We ran r2SCAN on YPdAl in P2₁/m, #11 and found that its volume is 19.9 Å³ per atom.
When trigonal platinum dibismuthide in P31m, #157 is calculated with r2SCAN+rVV10, the volume is 26.0 Å³ per atom. As measured, PtBi2 (Pa-3) has a volume of 25.09 Å³/atom (diffraction).
When Li₂ZrI₆ in R-3, #148 is calculated with r2SCAN+rVV10, the volume is 34.0 Å³ per atom.
We ran r2SCAN+rVV10 on C₁₀H₁₂N₂O₅ in P2₁, #4 and found that its volume is 8.0 Å³ per atom.
When Cs₂SrPuO₆ in Fm-3m, #225 is calculated with r2SCAN, the volume is 18.3 Å³ per atom.
When Li₂AgBiBr₆ in C2, #5 is calculated with r2SCAN+rVV10, the volume is 27.0 Å³ per atom.
We ran r2SCAN on Ni₃Al₉Si in P6₃/mmc, #194 and found that its volume is 13.8 Å³ per atom.
We ran r2SCAN on Nb₁₄MoPt in P4/mmm, #123 and found that its volume is 17.6 Å³ per atom.
We ran r2SCAN on Sr2NiZn3Ga4 in P-4m2 and found that its volume is 19.6 Å³ per atom.
When Ca₂Pd₃AuSi₄ in P-4m2, #115 is calculated with r2SCAN, the volume is 17.7 Å³ per atom.
When LuSe₂Br₂ in P-1, #2 is calculated with r2SCAN+rVV10, the volume is 31.1 Å³ per atom.
We ran r2SCAN on Sc₃Ru₃SiSb₂ in P-62m, #189 and found that its volume is 17.6 Å³ per atom.